Computed values

We ran DFT (r2SCAN) on Hf2ZrPd3 (space group P4/mmm) and found that its modulus of rigidity (G) is 33.1 GPa, its Young's modulus (Y) is 92.0 GPa, its Poisson's ratio ν is 0.39, its mass density is 11.5 g/cm³, its modulus of hydrostatic compression is 141 GPa and its universal anisotropy factor AU is 0.45.
When Ba2Ni3O8 (space group C2/m) is calculated with r2SCAN+U, the modulus of rigidity (G) is 40.3 GPa, the Young's modulus (Y) is 109 GPa, the Poisson's ratio ν is 0.35, the mass density is 5.65 g/cm³, the modulus of hydrostatic compression is 119 GPa and the universal anisotropy factor AU is 2.2.
We ran DFT (r2SCAN) on Fe3GaC (space group R-3m) and found that its modulus of rigidity (G) is 78.9 GPa, its Young's modulus (Y) is 203 GPa, its Poisson's ratio ν is 0.29, its mass density is 7.34 g/cm³, its modulus of hydrostatic compression is 156 GPa and its universal anisotropy factor AU is 0.70.
When Fe15Rh (space group Pm-3m) is calculated with DFT (r2SCAN), the modulus of rigidity (G) is 59.7 GPa, the Young's modulus (Y) is 162 GPa, the Poisson's ratio ν is 0.35, the mass density is 8.18 g/cm³, the modulus of hydrostatic compression is 183 GPa and the universal anisotropy factor AU is 1.2.
We ran DFT (r2SCAN) on Sc5NiRh4 (space group P4/mmm) and found that its modulus of rigidity (G) is 54.2 GPa, its Young's modulus (Y) is 144 GPa, its Poisson's ratio ν is 0.33, its mass density is 7.06 g/cm³, its modulus of hydrostatic compression is 142 GPa and its universal anisotropy factor AU is 0.23.
We ran DFT (r2SCAN) on Pd12Cu3In (space group P4/mmm) and found that its modulus of rigidity (G) is 45.7 GPa, its Young's modulus (Y) is 126 GPa, its Poisson's ratio ν is 0.38, its mass density is 11.3 g/cm³, its modulus of hydrostatic compression is 174 GPa and its universal anisotropy factor AU is 1.3.
We ran DFT (r2SCAN) on CaRu2O6 (space group P-31m) and found that its modulus of rigidity (G) is 49.3 GPa, its Young's modulus (Y) is 129 GPa, its Poisson's ratio ν is 0.31, its mass density is 4.94 g/cm³, its modulus of hydrostatic compression is 97.6 GPa and its universal anisotropy factor AU is 0.80.
We ran DFT (r2SCAN) on TaNb12Pt3 (space group Pmmm) and found that its modulus of rigidity (G) is 92.3 GPa, its Young's modulus (Y) is 241 GPa, its Poisson's ratio ν is 0.31, its mass density is 11.1 g/cm³, its modulus of hydrostatic compression is 209 GPa and its universal anisotropy factor AU is 0.35.
When Ba5Ir2O9 (space group P321) is calculated with DFT (r2SCAN), the modulus of rigidity (G) is 36.8 GPa, the Young's modulus (Y) is 96.4 GPa, the Poisson's ratio ν is 0.31, the mass density is 7.60 g/cm³, the modulus of hydrostatic compression is 83.5 GPa and the universal anisotropy factor AU is 0.64.
We ran DFT (r2SCAN) on YMgGa (space group P-62m) and found that its modulus of rigidity (G) is 53.4 GPa, its Young's modulus (Y) is 125 GPa, its Poisson's ratio ν is 0.17, its mass density is 4.50 g/cm³, its modulus of hydrostatic compression is 64.3 GPa and its universal anisotropy factor AU is 0.24.
We ran DFT (r2SCAN) on Er3BeCrS7 (space group P63) and found that its modulus of rigidity (G) is 43.7 GPa, its Young's modulus (Y) is 105 GPa, its Poisson's ratio ν is 0.20, its mass density is 5.59 g/cm³, its modulus of hydrostatic compression is 57.8 GPa and its universal anisotropy factor AU is 0.08.
We ran DFT (r2SCAN) on DyRh2Si2 (space group I4/mmm) and found that its modulus of rigidity (G) is 97.1 GPa, its Young's modulus (Y) is 244 GPa, its Poisson's ratio ν is 0.26, its mass density is 8.72 g/cm³, its modulus of hydrostatic compression is 168 GPa and its universal anisotropy factor AU is 0.23.
We ran DFT (r2SCAN) on VCoRuRh (space group Pmmm) and found that its modulus of rigidity (G) is 128 GPa, its Young's modulus (Y) is 329 GPa, its Poisson's ratio ν is 0.28, its mass density is 10.3 g/cm³, its modulus of hydrostatic compression is 249 GPa and its universal anisotropy factor AU is 1.1.
We ran r2SCAN+rVV10 on orthorhombic tin selenide (space group Pnma) and found that its modulus of rigidity (G) is 19.5 GPa, its Young's modulus (Y) is 48.4 GPa, its Poisson's ratio ν is 0.24, its mass density is 6.04 g/cm³, its modulus of hydrostatic compression is 29.1 GPa and its universal anisotropy factor AU is 1.7. Experimentally, SnSe (Pnma) has a shear modulus of 16 GPa (α), a Young's modulus of 26.4 GPa (ultrasonic pulse echo), a Poisson's ratio of 0.22 (α), a density of 6.18 g/cm³ (orthorhombic distorted rock salt, 300 K) and a bulk modulus of 31 GPa (isothermal).
We ran r2SCAN+U on VOF2 (vanadium oxydifluoride) (space group P1) and found that its modulus of rigidity (G) is 45.4 GPa, its Young's modulus (Y) is 90.6 GPa, its Poisson's ratio ν is 0.00, its mass density is 3.50 g/cm³, its modulus of hydrostatic compression is 23.4 GPa and its universal anisotropy factor AU is 2.7. Measurements on VOF2 (phase not stated) find a density of 3.396 g/cm³ (293 K, pycnometry).
When HfFe5B2 (space group Immm) is calculated with DFT (r2SCAN), the modulus of rigidity (G) is 117 GPa, the Young's modulus (Y) is 296 GPa, the Poisson's ratio ν is 0.26, the mass density is 9.01 g/cm³, the modulus of hydrostatic compression is 207 GPa and the universal anisotropy factor AU is 1.1.
When Zr4Fe3Ru (space group P4/mmm) is calculated with DFT (r2SCAN), the modulus of rigidity (G) is 66.1 GPa, the Young's modulus (Y) is 172 GPa, the Poisson's ratio ν is 0.30, the mass density is 7.98 g/cm³, the modulus of hydrostatic compression is 144 GPa and the universal anisotropy factor AU is 0.91.
We ran r2SCAN+rVV10 on MgCdTe2 (space group P3m1) and found that its modulus of rigidity (G) is 12.8 GPa, its Young's modulus (Y) is 34.8 GPa, its Poisson's ratio ν is 0.36, its mass density is 4.78 g/cm³, its modulus of hydrostatic compression is 40.2 GPa and its universal anisotropy factor AU is 0.23.
When Ba2SbS3 (space group Immm) is calculated with r2SCAN+rVV10, the modulus of rigidity (G) is 24.7 GPa, the Young's modulus (Y) is 62.8 GPa, the Poisson's ratio ν is 0.27, the mass density is 4.67 g/cm³, the modulus of hydrostatic compression is 43.5 GPa and the universal anisotropy factor AU is 1.5.
We ran DFT (r2SCAN) on Ta2NbB4 (space group Immm) and found that its modulus of rigidity (G) is 224 GPa, its Young's modulus (Y) is 538 GPa, its Poisson's ratio ν is 0.20, its mass density is 11.4 g/cm³, its modulus of hydrostatic compression is 301 GPa and its universal anisotropy factor AU is 0.13.
When chalcopyrite MgSnP2 is calculated with DFT (r2SCAN), the modulus of rigidity (G) is 29.5 GPa, the Young's modulus (Y) is 76.4 GPa, the Poisson's ratio ν is 0.30, the mass density is 3.40 g/cm³, the modulus of hydrostatic compression is 62.7 GPa and the universal anisotropy factor AU is 0.77.
When Sr2LuRuO6 (space group P21/c) is calculated with DFT (r2SCAN), the modulus of rigidity (G) is 78.6 GPa, the Young's modulus (Y) is 202 GPa, the Poisson's ratio ν is 0.28, the mass density is 6.81 g/cm³, the modulus of hydrostatic compression is 156 GPa and the universal anisotropy factor AU is 0.21.
When CrPd9Ga2 (space group P4/mmm) is calculated with DFT (r2SCAN), the modulus of rigidity (G) is 50.1 GPa, the Young's modulus (Y) is 137 GPa, the Poisson's ratio ν is 0.37, the mass density is 10.8 g/cm³, the modulus of hydrostatic compression is 173 GPa and the universal anisotropy factor AU is 1.6.
We ran DFT (r2SCAN) on Ti3IrS6 (space group R-3) and found that its modulus of rigidity (G) is 65.9 GPa, its Young's modulus (Y) is 161 GPa, its Poisson's ratio ν is 0.22, its mass density is 5.12 g/cm³, its modulus of hydrostatic compression is 95.8 GPa and its universal anisotropy factor AU is 0.06.